DFT results

B4 Cr1 Y1 in Pbam; r2SCAN+rVV10; formation energy -0.7 eV per atom
Cu6 Li1 Pt1 in Fm-3m; r2SCAN meta-GGA; formation energy -0.1 eV per atom
ErIrH6 in R-3m; r2SCAN meta-GGA; formation energy -0.5 eV per atom
Ca3Al2Sb4 in Pnnm; r2SCAN meta-GGA; formation energy -0.8 eV per atom
Bi1 I1 O2 Pb1 in Cmcm; HSE06 hybrid DFT; formation energy -1.1 eV per atom
As2 Se1 Te2 in R-3m; rev-vdW-DF2; formation energy -0.1 eV per atom
B1 Co1 O3 in C2/c; r2SCAN meta-GGA; formation energy -1.9 eV per atom
Ni1 O4 S1 in Cmcm; r2SCAN meta-GGA; formation energy -1.4 eV per atom; vs experimental value: formation enthalpy -873 kJ/mol (powder, 298.15 K, calorimetry)